Computed values

Calculations on SrGa6 (P4/mmm) with HSE06 hybrid DFT yield a mean atomic volume of 21.2 Å³ per atom.
With r2SCAN meta-GGA, we obtain for ZnPbAs2 (I-42d) a volumetric mass density of 6.578 g cm⁻³, a ⟨dNN⟩ of 2.530 angstrom, a lattice parameter a of 5.949 angstrom, a unit cell dimension c of 12.05 angstrom and a Pb-site bond length averaged over the 4 nearest neighbours of 2.720 angstrom.
Calculations on Ti3AlN (Pm-3m) with DFT (PBEsol) yield a mean atomic volume of 13.6 Å³ per atom.
Calculations on RaTiO3 (Pm-3m) with DD-r²SCANH yield a calculated minimum direct band gap of 3.280 eV.
Calculations on FrNa2AsS4 (I-42m) (biaxially strained by +0.75% in the (100) plane) with r²SCANh yield a calculated band-gap energy of 3.16 eV.
Calculations on ordered In0.25Al0.75P (P-4m2) (pressurized to 0.5 GPa) with r2SCAN meta-GGA yield a mean atomic volume of 21.6 Å³ per atom.
Calculations on YVO4 (P4/nbm) with DFT-LDA yield a mean atomic volume of 11.1 Å³ per atom. Experiment gives YVO4 (I41/amd) a volume of 13.28 Å³/atom (diffraction).
Calculations on YAsTe (P4/nmm) (pressurized to 4.5 GPa) with DFT (PBEsol) (remark: without LO-TO splitting) yield a top zone-centre optical mode of 215 cm^-1.
With MACE-MPA-0 (machine-learned potential), we obtain for YScInN3 (P2/m) a K0 of 166 GPa.
With vdW-DF, we obtain for CaAg2S2 (I41/amd) a mean atomic volume of 23.0 Å³ per atom.
With HSE06 hybrid DFT, we obtain for NaCl-type CrC ((110) in-plane biaxial strain of +1.6%, no out-of-plane cell relaxation) a calculated band-gap energy of 0.00 eV.
Calculations on CuAu5Ga2 (I4/mmm) with HSE03 yield a calculated band-gap energy of 0.00 eV.
Calculations on NaBiTe2 (R3m) with DFT-LDA yield a directional harmonic mean hole mass ⟨1/mh*⟩⁻¹ of 0.533 m₀.
With r2SCAN meta-GGA, we obtain for NaLi3Sr2O4 (Cm) a speed of sound (shear waves, polycrystal) of 3.450 km/s and an elastic Debye temperature θD of 486.7 K.
Calculations on BaTiAs2O8 (P-3) with DFT (PBEsol) yield a G_VRH of 30.14 GPa, a Young's modulus (Voigt–Reuss–Hill average) of 72.86 GPa, an elastic stiffness constant C11 of 84.59 GPa, an elastic stiffness constant C12 of 8.18 GPa and an elastic stiffness constant C13 of 30.94 GPa.
Calculations on Li2ScAlO4 (I-42m) with GW (G₀W₀@PBEsol) yield a calculated band-gap energy of 6.93 eV.
With DFT (PBEsol), we obtain for wurtzite CdTe (biaxially strained by +1% in the (11-20) plane) (remark: without LO-TO splitting) a top zone-centre optical mode of 141 cm^-1. In experiments on unstrained CdTe (F-43m), the highest zone-centre phonon is 141 cm⁻¹ (Raman scattering).
With vdW-DF2, we obtain for Au2AgZn (P4/mmm) (pressurized to 6 GPa) a lowest optical-branch frequency at the BZ center (negative for an imaginary mode) of 68.17 cm^-1.
With r²SCAN+D3(BJ), we obtain for HRhS2 (Pmn21) a directional harmonic mean hole mass ⟨1/mh*⟩⁻¹ of 0.885 m₀.
Calculations on TaAg3 (P-6m2) with rMS-RPBEl yield a calculated band-gap energy of 0.00 eV.
Calculations on FeO2 (P42nm) (+0.8% [100] uniaxial strain) with mTASK yield a magnetic moment per atom of 0.00 μB/atom.
With DFT-LDA, we obtain for Cs2TlInCl4 (P2/m) (remark: without LO-TO splitting) a top zone-centre optical mode of 156 cm^-1.
Calculations on Sc3CoNi2 (P4/mmm) with DFT (PBEsol) yield a N(E) within ~0.2 eV of EF of 0.610 states/eV per atom, a spin polarization near EF of 5.41 % and a maximum spin magnetic moment on a single atom of 0.424 μ_B.
With DFT (PBEsol), we obtain for ordered ScZn0.75Mg0.25 (R-3m) a resistivity ρ at 300 K of 41.1 μΩ-cm.
With r²SCAN+rVV10, we obtain for ZrSe2 (Cmc21) a mean atomic volume of 26.0 Å³ per atom.
With r2SCAN meta-GGA, we obtain for ordered InP0.25As0.25Sb0.5 (Pmm2) (biaxially strained by +0.5% in the (001) plane) a lattice parameter a of 4.470 angstrom, a lattice constant b of 4.470 angstrom, a unit cell dimension c of 12.45 angstrom, a volumetric mass density of 5.398 g cm⁻³, a ⟨dNN⟩ of 2.703 angstrom and a min. As–1NN distance of 2.672 angstrom.
Calculations on ordered Ga0.25Al0.75Sb (Cm) with DFT (PBEsol) yield a mean atomic volume of 29.1 Å³ per atom.
With r2SCAN meta-GGA, we obtain for GaSc4InN6 (P3m1) a heat of formation of -1.46 eV per atom.
With PET-OMAD-S (machine-learned potential), we obtain for HfSnGe2O8 (C2/m) a mean atomic volume of 10.8 Å³ per atom.
With PET-MAD-S 1.6 (machine-learned potential), we obtain for CuAuZnPbSe4 (I-4) (constrained to the CuAuZnGeSe4 lattice) (remark: without LO-TO splitting) a top zone-centre optical mode of 247 cm^-1.
With HSE06 hybrid DFT, we obtain for ordered SnSi1.5Ge0.5C2 (P3m1) (+0.5% [11-20] uniaxial strain) a calculated band-gap energy of 0.00 eV.
Calculations on ordered Cd0.2Hg0.2Zn0.6Se (Imm2) with DFT (PBEsol) yield a directional harmonic mean hole mass ⟨1/mh*⟩⁻¹ of 0.121 m₀, a G_VRH of 21.79 GPa, a Young's modulus (Voigt–Reuss–Hill average) of 58.23 GPa, a Poisson's ratio (Voigt–Reuss–Hill average) of 0.336 and a polycrystalline P-wave velocity of 3.808 km/s.